Calculated properties

Pb2GeF8 (C2/m); GW (G0W0 from PBEsol); calculated direct band gap: 7.451 eV
alpha-N (Pa3̄), at 4 GPa; DD-PBE0; calculated direct band gap: 12.94 eV [measured: N2 (Pa-3): optical gap 8.5 eV (film, 6 K, VUV absorption)]
Mg3Bi2S2Cl8 (C2/m); r2SCAN+D4; calculated direct band gap: 2.364 eV
C28H30O2S2 (P-1), at 2 GPa; HSE06+D3(BJ); calculated direct band gap: 1.409 eV
Mo1 O8 V2 (Cmm2), -1% biaxial strain in the (010) plane; DFT (PBEsol); calculated direct band gap: 1.197 eV
Ca4 O10 Zr3 (I4/mmm), at 2 GPa; hybrid DFT (HSE06); calculated direct band gap: 5.177 eV
As1 K2 Li4 Sb1 (Pmm2), +2.25% biaxial strain in the (001) plane, other dimensions held; DD-r2SCANH; calculated direct band gap: 1.748 eV; median optical transition energy E_med: 4.538 eV
Ag1 As2 Ga3 Te2 (P4̄m2); hybrid DFT (HSE06); calculated direct band gap: 0.727 eV
Br1 In1 (Cmcm), -4.5% biaxial strain in the (010) plane; DFT (LDA); calculated direct band gap: 0.937 eV [measured: unstrained Br1 In1 (Cmcm): smallest direct gap 2.33 eV (2 K, polarised reflection)]
Cd3Y2O6 (R3m), on the lattice of Mg3Y2O6; evGW0@r2SCAN; calculated direct band gap: 2.056 eV
C2 N2 S1 (Cmce), on the lattice of C2N2Se; r2SCAN+D4; calculated direct band gap: 4.201 eV
C2 F6 S1 (P2₁/m); optB88-vdW; calculated direct band gap: 4.381 eV
Cl8 O1 P1 Sb1 (Pnma), at 1 GPa; r2SCAN+rVV10; calculated direct band gap: 2.335 eV
Hg1 I1 In1 Te1 (P3m1), -1.6% biaxial strain in the (0001) plane; DD-RSH-CAM; calculated direct band gap: 2.029 eV
Ge1 Pd1 S2 Se1 (C2/m), +0.75% biaxial strain in the (010) plane; hybrid DFT (HSE06); calculated direct band gap: 2.326 eV
Cd1 Hg1 Se1 Te1 (R3m); PBE0; calculated direct band gap: 0.761 eV
RbTaF6 (Cmme), at 2.5 GPa; HSE06@PBE; calculated direct band gap: 6.927 eV
C₃H₉Br₂IS (C2/c), at 2 GPa; DFT (r2SCAN); calculated direct band gap: 2.616 eV
Au1 Ca2 P1 (R3m); LC-ωPBE+SOC; calculated direct band gap: 4.670 eV; G_VRH: 18.63 GPa; isotropic Young's modulus in the Voigt–Reuss–Hill (VRH) scheme: 47.99 GPa; C11: 74.06 GPa; C12: 28.43 GPa; C13: 21.97 GPa
S4 Se1 Ti1 (P2/m), -1.2% biaxial strain in the (100) plane; HSE06+D3; calculated direct band gap: 1.127 eV; median optical transition energy E_med: 3.459 eV; E_strained − E_unstrained: 3.743 meV atom⁻¹; mean in-plane stress (negative in compression): -2.186 GPa
half-Heusler TiPtGe (F4̄3m), +3.6% shear strain between [001] and [110]; hybrid DFT (HSE06); calculated direct band gap: 2.472 eV; hole effective mass (harmonic mean over directions): 0.590 mₑ; E_strained − E_unstrained: 6.647 meV atom⁻¹; shearing stress (τ): 3.398 GPa
O4 Ru1 (C2/c), at 3 GPa; B1WC; calculated direct band gap: 3.469 eV
HfO2 (Pca21), -0.75% uniaxial strain along [001]; mBJ; calculated direct band gap: 6.254 eV [measured: unstrained HfO2 (monoclinic, P21/c): smallest direct gap 5.61 eV (powder, 300 K, diffuse reflectance)]
Ag3 Au1 Hg2 O8 (P1̄), +2% uniaxial strain along [100]; DFT (PBEsol); calculated direct band gap: 0.812 eV
CdInGaGeN4 (I-4), -3% uniaxial strain along [100]; hybrid DFT (HSE06); calculated direct band gap: 1.865 eV; hole effective mass (harmonic mean over directions): 0.368 mₑ; E_strained − E_unstrained: 5.109 meV atom⁻¹; uniaxial stress (+ tensile, − compressive): -3.982 GPa
In1 K1 P2 S7 (C2); DFT (PBEsol); calculated direct band gap: 2.061 eV
As3 Sb1 Se6 (P2₁/m), +1.6% uniaxial strain along [100]; MN15; calculated direct band gap: 2.525 eV
As3 B2 Ga1 (P6₃mc), on the lattice of AlB2As3; HSEsol; calculated direct band gap: 0.918 eV
wolframite-type ScTaO4 (P2/c), +1.2% uniaxial strain along [010]; evGW0@r2SCAN; calculated direct band gap: 6.406 eV
RbCdSbCl6 (P312), +1.2% biaxial strain in the (0001) plane; ωB97X; calculated direct band gap: 8.771 eV
Cd3SnSSe3 (Cm), on the lattice of Pb3SnSSe3; DFT (LDA); calculated direct band gap: 0.769 eV
Pb2 S5 Zn3 (R3m), at 1.5 GPa; DFT (PBEsol); calculated direct band gap: 0.929 eV